DFT results

| formula | space group | system | method | remark | result | lab value |
|---|---|---|---|---|---|---|
| InGaAlAs3 | P3m1, no. 156 | - | GGA-PBE | - | bulk elastic modulus 57 GPa | - |
| B20 MnSi | P2_13, no. 198 | uniaxially strained by +1% along [110] | GGA-PBEsol | - | magnetic moment per atom 0.5 Bohr magnetons per atom | unstrained MnSi (P213): saturation moment per atom = 0.2 μB (magnetization measurement) |
| ordered KTa0.5Nb0.5O3 | P4mm, no. 99 | biaxially strained by -0.8% in the (001) plane | GGA-PBE | - | calculated VBM–CBM gap 1.6 eV | unstrained KTa0.5Nb0.5O3 (alloy): band gap = 3.6 eV |
| TaWMoN3 | P-6, no. 174 | - | MACE-MPA-0 (machine-learned potential) | - | wavenumber of the lowest-lying optical phonon at the Brillouin zone centre (negative if imaginary) 36.09 cm⁻¹ | - |
| NaBBr4 | Cmcm, no. 63 | - | PBE+D3(BJ) | doubtful: it relaxed to a cell whose proportions differ from the given one's by over 8%; without LO-TO splitting | maximum zone-center phonon frequency (no LO-TO splitting) 583 cm⁻¹ | - |
| SiC3 | Imm2, no. 44 | uniaxially strained by +2% along [100] | PBE+D3(BJ) | - | calculated VBM–CBM gap 0.9 eV | - |
| CsSe2O6 | Fd-3m, no. 227 | - | MACE-MPA-0 (machine-learned potential) | without LO-TO splitting | maximum zone-center phonon frequency (no LO-TO splitting) 480 cm⁻¹ | - |
| ReSeTe | - | sheet | GGA-PBE | doubtful | workfunction 4.2 eV | - |
| ordered Ga0.5Al0.5N | Pna2_1, no. 33 | - | GGA-PBEsol | - | relative total energy (P2/m phase taken as zero) -294.5 meV/atom | - |
| trigonal Te | - | uniaxially strained by +1.5% along [11-20] | DFT-LDA | - | wavenumber of the lowest-lying optical phonon at the Brillouin zone centre (negative if imaginary) 78.72 cm⁻¹ | - |
| Ge2Si3O10 | C2 | - | HSE06@PBE | - | calculated minimum direct band gap 6.325 eV | - |
| rock-salt PbTe | Fm-3m, no. 225 | uniaxially strained by +0.5% along [001] | HSE03 | - | calculated minimum direct band gap 1.093 eV | unstrained PbTe (rocksalt, Fm-3m): smallest direct gap = 0.32 eV (300 K) |
| Cu12As4S13 | I-43m | - | GGA-PBEsol | - | atomic volume 17 Å³ per atom | volume = 18.24 Å³/atom (diffraction) |
| Mg2ZnO3 | P-3m1 | +2% biaxial strain in the (0001) plane | GW (G0W0 from PBEsol) | - | calculated VBM–CBM gap 5.0 eV | - |
| Ti8Mo4CN3 | P-3m1, no. 164 | - | GGA-PBE | - | DOS within ~0.4 eV of EF 0.898 states/eV per atom | - |
| TiNbAlC | P-3m1, no. 164 | - | revPBE | - | DOS within ~0.4 eV of EF 0.344 states/eV per atom | - |
| GeZr2TiO8 | P-4m2, no. 115 | keeping the HfZr2TiO8 lattice | r²SCAN | - | calculated minimum direct band gap 1.352 eV | - |
| SmGd | P6_3/mmc, no. 194 | - | MACE-MPA-0 (machine-learned potential) | without LO-TO splitting | maximum zone-center phonon frequency (no LO-TO splitting) 76 cm⁻¹ | - |
| ordered Zr0.5Ti0.5N | P4/mmm, no. 123 | biaxially strained by -0.8% in the (001) plane | LAK | - | atomic volume 11 Å³ per atom | - |
| MoSiC2 | R3m, no. 160 | biaxially strained by -1.2% in the (10-10) plane | GGA-PBE | - | atomic volume 12 Å³ per atom | - |
| zinc-blende SnC | F-43m, no. 216 | - | DFT-LDA | - | relative total energy (Imm2 phase taken as zero) -260.1 meV/atom | - |
| InGaAl2S5O | P1, no. 1 | (001) biaxial strain, ε∥ = +3%, ε⊥ = 0 | r²SCAN | - | calculated VBM–CBM gap 1.4 eV | - |
| ordered Sn0.25Si0.75 | C2/m, no. 12 | - | GGA-PBE | - | DOS within ~0.2 eV of EF 0.198 states/eV per atom | - |
| GeSi3O8 | C2 | -2.4% uniaxial strain along [100], other dimensions held | GGA-PBEsol | - | electron effective mass 0.59 m₀ | - |
| ordered Mg0.5Zn0.5Sc2O4 | F-43m, no. 216 | - | GGA-PBEsol | - | mh* (harmonic average over directions) 1.054 m₀; VRH shear modulus G 75.37 GPa; Young's modulus (Voigt–Reuss–Hill average) 195.0 GPa; elastic constant C11 233.2 GPa; elastic constant C12 119.7 GPa | - |
| Tl3CoF6 | I4/mmm | - | r²SCAN | - | magnetic moment per atom 0.0 Bohr magnetons per atom | - |
| trigonal Se | P3_121, no. 152 | - | GGA-PBEsol | doubtful: it relaxed to a cell whose proportions differ from the given one's by over 8% | bulk elastic modulus 29 GPa | bulk modulus = 9.1 GPa (hexagonal, 298 K) |
| CoPd3GeSi3 | Pm, no. 6 | - | PET-OMat-S (machine-learned potential) | without LO-TO splitting | maximum zone-center phonon frequency (no LO-TO splitting) 387 cm⁻¹ | - |
| In4ScSbAs5N | P3m1, no. 156 | - | r²SCAN | - | calculated VBM–CBM gap 0.0 eV | - |
| LaCoPtSi2 | I-4m2, no. 119 | - | PET-OMat-S (machine-learned potential) | - | VRH shear modulus G 66.62 GPa; Young's modulus (Voigt–Reuss–Hill average) 168.1 GPa; elastic constant C11 189.0 GPa; elastic constant C12 56.99 GPa; elastic constant C13 94.28 GPa; elastic constant C33 194.3 GPa | - |
| L12 MnNi3 | Pm-3m, no. 221 | - | PW91 | - | magnetic moment per atom 1.3 Bohr magnetons per atom | saturation moment per atom = 1.1 μB (Cu3Au(L1_2) type, ordered, extrapolated to 0 K, highest reported value) |
| HfSSe | P3m1, no. 156 | biaxially strained by +3% in the (0001) plane | PBE+D3(BJ) | - | mh* (harmonic average over directions) 0.285 m₀; strain energy Es 18.53 meV/atom; mean biaxial stress (tension positive) 4.187 GPa | - |